First-principles data

formula, space group, system, observed, theory, remark, result
Zn4Se3S, P-43m, -, -, SevenNet-l3i5 (machine-learned potential), -, volume 22.8 Å³ per atom
CaGa2P2, #194, -, -, DFT (PBE), -, formation energy -0.70 eV per atom
CuAu-ordered AsGa2P, #115, "silicon substitutional on phosphorus, 25% Si doping, +1% biaxial strain in the (001) plane", -, DFT (PBE), -, lattice constant a 4.017 Å; lattice constant c 5.608 Å; mean distance from the doped site to its 4 nearest neighbours 2.409 Å; change in volume per atom 0.562 %
CdHfO3, R3c, -, -, DFT (PBEsol), doubtful, volume 12.6 Å³ per atom
rock-salt lead selenide, #225, -, "longitudinal speed of sound = 3200 m/s, or 3.2 km/s (300 K, ultrasonic pulse-echo), transverse speed of sound = 1760 m/s (NaCl type), Debye temperature = 138 K (cubic, single crystal)", DFT (PBEsol), -, longitudinal speed of sound in a polycrystal 3.348 km/s; transverse speed of sound in a polycrystal 1.905 km/s; elastic Debye temperature 203.6 K
CsSbF6 (cesium hexafluoroantimonate), #148, "(11-20)-oriented surface, d_slab = 7.6 Å", -, optB88-vdW, -, ionization energy 9.62 eV
Si3C2Ge, I-4m2, "(100) surface, 4.9 Å film", -, DFT (PBE), -, density of states within about 0.2 eV of the Fermi level 0.339 states/eV per atom
Si3V2W3Zr, #38, -, -, r2SCAN meta-GGA, -, formation energy -0.34 eV per atom
IrMn3, #194, -, -, WC, -, density of states within about 0.2 eV of the Fermi level 1.069 states/eV per atom
InAlO3, R3c, "(11-20) surface, 7.7 Å film", -, vdW-DF, doubtful: it includes the strain energy of another functional's geometry, surface energy 1.20 J/m²
S2Se4Sn3, #8, "sheet, 1-layer", -, DFT (PBEsol), -, hole mass (harmonic mean over directions) 0.412 m_e
RbAu (rubidium auride), #221, "neutral gold-site vacancy, supercell size: 32 atoms", -, DFT (PBEsol), -, mean outward shift of the defect site's first shell of neighbours 0.093 Å; largest shift of a host atom 0.093 Å
W4S3Se4Te, P3m1, "As substituting for Se (site 3 of 4), 1 in 12", -, r2SCAN+D3(BJ), -, computed widest gap near the Fermi level 0.245 eV; computed gap between filled and empty levels 0.000 eV
Ca2N (dicalcium nitride), #166, "(11-20)-oriented surface, d_slab = 8.9 Å", Ca2N (R-3m): work function = 3.5 eV (photoemission), DFT-LDA, -, work function 2.26 eV
CrGe2SSe2, #71, -, -, DFT-LDA, doubtful: the cell and its end members may not have kept one structure, energy of mixing from CrGe2Se3 and CrGe2S3 in the Immm structure 17.21 meV/atom
Al3NiPt, -, "(11-20) film, with a thickness of about 8 Å", -, r2SCAN meta-GGA, -, work function 4.77 eV